Computed values

* FeInMn2 (space group F-43m, cubic): HSE12 (remark: not the ground state) calculated energy band gap 0.00 eV
* MoV3W (space group Cmcm, orthorhombic): HSEsol calculated energy band gap 0.00 eV
* NaPRb2 (space group P63/mmc, hexagonal), (0001) in-plane biaxial strain of -1.5%: DD-RSH-CAM calculated energy band gap 1.17 eV
* Li3NaS4Ti (space group P-43m, cubic): GW (G0W0@HSE06) calculated energy band gap 5.13 eV
* Al2In4P3Sb3 (space group P3m1, trigonal), +1.6% axial strain in the [11-20] direction: mBEEF calculated energy band gap 0.00 eV
* CHfN3V3 (space group Amm2, orthorhombic), lattice parameters set to HfNb3CN3 values: PBEsol+DMFT calculated energy band gap 0.00 eV
* Ga2Zn3 (space group P-3m1, trigonal): WC calculated energy band gap 0.00 eV
* FeSeTe (space group Pmn21, orthorhombic): DFT-HSE06 calculated energy band gap 1.34 eV
* L12 Pt3In (space group Pm-3m): sX-LDA calculated energy band gap 0.00 eV; vs experiment: band gap 0 eV (Cu3Au type, a metal, no gap)
* As3Ga2In2Sb (space group P3m1, trigonal), -1.6% axial strain in the [1-100] direction: DFT-r2SCAN calculated energy band gap 0.00 eV
* BiInPd (space group P63mc, hexagonal): DFT-HSE06 calculated energy band gap 0.00 eV
* ordered Ba0.8Sr0.2Te (space group R-3m, rhombohedral), +1.2% axial strain in the [0001] direction: DFT-HSE06 calculated energy band gap 2.33 eV
* AlAsGa4N4 (space group Imm2, orthorhombic): r2SCAN+SOC calculated energy band gap 0.00 eV
* 2H β-GaSe, initial symmetry P63/mmc: r2SCAN+rVV10 calculated energy band gap 1.42 eV; vs experiment: band gap 2.01 eV (295 K, photoluminescence peak)
* Cd2RuSc2 (space group I4/mmm, tetragonal), lattice parameters set to Sc2RuZn2 values: DFT-HSE06 calculated energy band gap 0.00 eV
* Ag2AsO8PSr2 (space group Amm2, orthorhombic): M11-L calculated energy band gap 2.40 eV
* CuNi (space group Pmma, orthorhombic), lattice parameters set to PtCu values: r2SCAN+rVV10 calculated energy band gap 0.00 eV
* F6InNaSr (space group P312, trigonal), under an applied pressure of 5 GPa: HSEsol calculated energy band gap 7.86 eV
* PS3Sn (space group R-3, rhombohedral), -3% axial strain in the [11-20] direction: DD-r2SCANH (remark: doubtful: the cells may differ in a second way, such as a distortion that only some of them made, so their differences needn't come from the stated change) calculated energy band gap 2.15 eV
* As2Ni (space group C2/c, monoclinic), lattice parameters set to PdAs2 values: M06 (remark: doubtful) calculated energy band gap 1.65 eV; vs experiment: unstrained As2Ni (β, rammelsbergite, marcasite type, Pnnm): band gap 0.05 eV (ceramic, thermal gap, approximate, from data at 400-500 K, resistivity vs temperature)
* CaPbSe2 (space group P4/mmm, tetragonal), lattice parameters set to SrPbSe2 values: HSEsol calculated energy band gap 1.23 eV
* Sr6Ag3AlSn2 (space group C2): DFT-HSE06 calculated energy band gap 0.00 eV
* eta-AuSn4 (space group Ccce, orthorhombic), +1.6% axial strain in the [001] direction: HSE12s calculated energy band gap 0.00 eV
* TaTiW6 (space group Cmmm): r2SCAN-L calculated energy band gap 0.00 eV
* Ti2CP (space group P63/mmc): PBEsol+DMFT calculated energy band gap 0.00 eV
* Al2InN3 (space group P3m1, trigonal), under an applied pressure of 3 GPa: DFT-HSE06 calculated energy band gap 2.37 eV
* GaAlS3 (space group Cc): r2SCAN+D3(BJ)-ATM calculated energy band gap 2.81 eV
* Ag2Si (space group R-3m): HISS calculated energy band gap 0.00 eV
* SnS2 (space group I-42d): DD-RSH-CAM calculated energy band gap 3.48 eV; vs experiment: SnS2 (hexagonal, P-3m1): band gap 2.22 eV (300 K)
* Ge2S5SbSc (space group Cm, monoclinic): DFT-HSE06 calculated energy band gap 1.70 eV
* rock-salt GaTe (space group Fm-3m), +2.25% biaxial strain in the (001) plane, other dimensions held: DFT-HSE06 calculated energy band gap 0.00 eV; vs experiment: unstrained GaTe (monoclinic, C2/m): band gap 1.7 eV
* Al2In2Sb5Tl (space group Imm2, orthorhombic), under an applied pressure of 3 GPa: r2SCAN+D3(BJ) calculated energy band gap 0.63 eV